First-principles data

## tetragonal potassium hydrogen difluoride
r2SCAN results
volume: 13.2 Å³ per atom
experiment: volume 13.68 Å³/atom (diffraction)

## Sc2TaNbN4O2 [Amm2]
r2SCAN results
mean distance from Ta to its 5 nearest neighbours: 2.009 Å

## Ta4Nb2CN2 [C2]
PET-OMat-S (machine-learned potential) results
transverse speed of sound in a polycrystal: 2.889 km/s
elastic Debye temperature: 401.9 K

## Sn3SiO8 [Pmmm]
PBE results
volume: 11.5 Å³ per atom

## Fe2CoNiB2 [Fmm2], neutral C interstitial, 36-atom cell
r2SCAN results
density of states within about 0.4 eV of the Fermi level: 0.590 states/eV per atom
spin polarisation near the Fermi level: -50.70 %
net spin moment of the cell: 35.18 μB
largest spin moment on one atom: 2.309 μB

## wurtzite aluminum nitride, (10-10) surface plane, film 8.1 angstroms in thickness
PBEsol+D3(BJ) results
remark: doubtful: it includes the strain energy of another functional's geometry
surface energy: 2.86 J/m²

## Fe3Co2Ni [P4/mmm], (110) surface, 4.1 Å film
PBE results
density of states within about 0.2 eV of the Fermi level: 0.677 states/eV per atom
spin polarisation near the Fermi level: -58.23 %
largest spin moment on one atom: 2.921 μB

## TiGeSi, thin (010)-oriented layer, slab thickness of about 9 Å, indexed in the ordered cell, Ge atoms nearest the surface replaced with C
PBE results
density of states within about 0.2 eV of the Fermi level: 0.529 states/eV per atom

## Ni2SbTe2 [P6_3/mmc], two-dimensional (2D) nanosheet, 3-layer
r2SCAN+rVV10 results
density of states within about 0.2 eV of the Fermi level: 0.456 states/eV per atom

## TaNbC (tantalum niobium carbide) [P3m1]
PBE results
elastic constant C33: 463.0 GPa
elastic constant C44: 109.1 GPa

## TiIrSi (titanium iridium silicide) [Pnma], (010) surface plane, film 7.7 angstroms in thickness
PBEsol results
density of states within about 0.2 eV of the Fermi level: 0.778 states/eV per atom

## intermetallic Nb2W4Mo [Fmm2]
PET-OMat-S (machine-learned potential) results
volume: 16.6 Å³ per atom

## LiHS [Pmc21], Sb substituting for S (site 1 of 2), 1 in 8
HSE06@PBE results
computed widest gap near the Fermi level: 1.957 eV
computed gap between filled and empty levels: 1.082 eV
net spin moment of the cell: 1 μB
largest spin moment on one atom: 0.287 μB

## Al2SeS [P63mc], sheet, 1 layer
optB88-vdW results
remark: doubtful
ionization energy: 6.38 eV

## HgMg4ZnS4Se2 [Cm], N substituting for S (site 1 of 4), 1 in 8
LDA results
computed widest gap near the Fermi level: 1.581 eV
computed gap between filled and empty levels: 0.000 eV

## Fe3NiB4 (iron nickel boride) [Pm]
PBE results
remark: doubtful: it includes the strain energy of another functional's geometry
formation energy: -0.35 eV per atom

## WMoTe4 (tungsten molybdenum telluride) [P-6m2], W_i⁰ defect, supercell size: 24 atoms
rVV10 results
largest shift of a host atom: 1.527 Å

## zinc-blende CdSe [F-43m]
Stillinger-Weber (force field) results
bulk modulus: 54 GPa
experiment: CdSe (P63mc): bulk modulus 53 GPa

## intermetallic Mn2FeCo2Ni7 [Pm]
PBEsol results
formation energy: -0.05 eV per atom

## Ta2NbC3 (tantalum niobium carbide) [P-3m1]
PET-OMAD-S (machine-learned potential) results
shear modulus (Hill average): 146.9 GPa
Young's modulus (Hill average): 378.2 GPa
elastic constant C11: 483.1 GPa
elastic constant C12: 179.8 GPa
elastic constant C13: 226.3 GPa
elastic constant C33: 430.0 GPa

## HfNb3Ti2C6 (hafnium niobium titanium carbide) [C2/m], (100) surface plane, film 19.9 angstroms in thickness
PBEsol results
surface energy: 1.82 J/m²

## GeSiO4 [Cmmm], (010) surface plane, film 6.1 angstroms in thickness
PBE results
surface energy: 0.72 J/m²

## Ga3AlN2P2 [P3m1], V_Ga⁰ defect (site 1 of 3), supercell size: 32 atoms, reference: pure elements
PBE results
remark: doubtful: it includes the strain energy of another functional's geometry
formation energy: 1.18 eV

## Sn5ZnO6 [Pmm2]
PBE+D3(BJ) results
shear modulus (Hill average): 20.79 GPa
Young's modulus (Hill average): 52.48 GPa

## Sc2TiN3 (scandium titanium nitride) [Immm]
PBE results
density of states within about 0.4 eV of the Fermi level: 0.242 states/eV per atom
Drude plasma energy (mean over directions): 4.897 eV
resistivity times mean free path, ρλ (mean over directions): 13.25 10⁻¹⁶ Ω m²
energy of mixing from TiN and ScN in the Fm-3m structure: 3.023 meV/atom

## HfZr2N3 (hafnium zirconium nitride) [I4/mmm], (110) surface plane, film 4.6 angstroms in thickness
rev-vdW-DF2 results
density of states within about 0.2 eV of the Fermi level: 0.465 states/eV per atom

## ThCoSi3 [I4mm], (100) surface, 6.2 Å film
r2SCAN results
computed band gap: 0.00 eV

## intermetallic TaCo2Ni [R-3m]
PBEsol results
magnetic moment: 0.04 μB per atom

## Si3Ge5 [P-43m]
r2SCAN results
bulk modulus: 81 GPa

## rock-salt zirconium nitride, S_N defect, 1/16 substitution
PET-OMat-S (machine-learned potential) results
substitution energy: 2.21 eV

## Ga6P5N [P31m]
PBE results
remark: doubtful
mean electronic relative permittivity: 10.29
long-wavelength refractive index (mean over directions): 3.207

## LiPbOI [C2/m]
PBE results
remark: doubtful
hole mass (harmonic mean over directions): 2.116 m_e